Simulation summary

TiOs₂Pb (Fm3̄m) / DFT (PBEsol) / density of states within about 0.2 eV of the Fermi energy 0.207 states/eV per atom / mean Fermi speed 2.067 10⁵ m/s / G_VRH 94.91 GPa / polycrystalline Young's modulus (Hill) 250.9 GPa / elastic tensor component C11 350.1 GPa / elastic tensor component C12 177.6 GPa
stannite Cu₂ZnSiTe₄, +1.5% uniaxial deformation along [110], cell otherwise fixed / HSE06 hybrid DFT / theoretical min. direct gap 1.066 eV / elastic strain energy 1.595 meV atom⁻¹ / uniaxial stress (tension positive) 1.362 GPa; vs expt.: unstrained Cu2ZnSiTe4 (stannite, I-42m): band gap = 1.47 eV (300 K, direct)
MgTe (R3̄m) / rev-vdW-DF2 / theoretical E_gap 2.08 eV; vs expt.: MgTe (F-43m): band gap = 3.6 eV
LiAu₂Sn (Fm3̄m) / HISS+SOC (remark: doubtful) / mean Fermi speed 14.12 10⁵ m/s